Compound	Space group	Case	Method	V/N [Å3/atom]	experiment
trigonal Cd3Se3TeZn	#156	-	PET-OMAD-S (machine-learned potential)	28	-
GeSi2N4	P21/m	-0.8% biaxial strain in the (001) plane	GFN1-xTB (tight binding)	12	-
Sn7Ge2Si7	P3m1	at 1 GPa	PET-MAD-S 1.6 (machine-learned potential)	26	-
D022 Al3Ta	-	-1% uniaxial deformation along [001]	LDA	15	unstrained Al3Ta (I4/mmm): volume = 15.75 Å³/atom (293 K, diffraction)
trigonal Al2NP	#164	-	rev-vdW-DF2	12	-
GaSb	-	-	rev-vdW-DF2	30	-
simple cubic Bi	Pm-3m	-	r2SCAN+D4	34	Bi (R-3m): volume = 35.38 Å³/atom (diffraction)
MoMn3O8	P2/m	-2% biaxial strain in the (001) plane	PBE	10	-